Computed values

| crystal | space group | case | method | result | observed |
|---|---|---|---|---|---|
| rhombohedral Ba3CdCrO6 | #167 | - | DFT-r2SCAN | highest spin magnetic moment among all atomic sites 2.160 μB | - |
| monoclinic Na2CuSi2O6 | #14 | in the unit cell of Na2CuC2O6 | DFT-PBE | highest spin magnetic moment among all atomic sites 0.569 μB | - |
| Pb2SbVO6 | Pmm2 | - | DFT-HSE06 | highest spin magnetic moment among all atomic sites 1.010 μB | - |
| monoclinic Ti3VO8 | #8 | biaxially strained by -3% in the (001) plane, cell otherwise fixed | DFT-r2SCAN | highest spin magnetic moment among all atomic sites 0.945 μB; elastic strain energy 33.05 meV per atom; half-trace of the in-plane stress tensor (compression negative) -15.32 GPa | - |
| monoclinic AgCrS2 | #12 | - | DFT-PBEsol | highest spin magnetic moment among all atomic sites 2.592 μB | AgCrS2 (R3m): ordered moment = 2.66 μB (for Cr, at 1.5 K, by neutron diffraction, on a powder) |
| CoCl2 | - | two-dimensional structure, +2.4% equibiaxial in-plane strain | DFT (LDA) | highest spin magnetic moment among all atomic sites 2.412 μB; elastic strain energy 7.532 meV per atom; mean normal membrane stress (tension positive) 1.412 N/m | - |
| monoclinic BaNiCrF7 | #5 | - | PBE+U | highest spin magnetic moment among all atomic sites 2.900 μB | - |
| hexagonal Lu8MnZn3 | #186 | - | DFT-PBE | highest spin magnetic moment among all atomic sites 1.510 μB | - |